Computed values

[PBEsol] Y2In2GaN5 (R-3m): volume = 13 Å³ per atom
[PBEsol] La2YAlO6 (R-3): volume = 13 Å³ per atom
[PBEsol] BaSn2 (Fd-3m): volume = 31 Å³ per atom; vs observed: BaSn2 (P-3m1): volume = 34.65 Å³/atom (293 K, diffraction)
[PBEsol] KCuH2 (C2/m), +2% uniaxial strain along [001]: volume = 16 Å³ per atom
[PBEsol] Li2RaGeSe4 (I-42m), +1.6% biaxial strain in the (001) plane: volume = 26 Å³ per atom
[HSE06] kesterite-type Cu2ZnGeTe4, -0.5% biaxial strain in the (001) plane: volume = 27 Å³ per atom
[PBEsol] NaRbTeSe (P3m1): volume = 36 Å³ per atom
[MACE-MPA-0 (machine-learned potential)] BaAuInGa2 (Imm2): volume = 25 Å³ per atom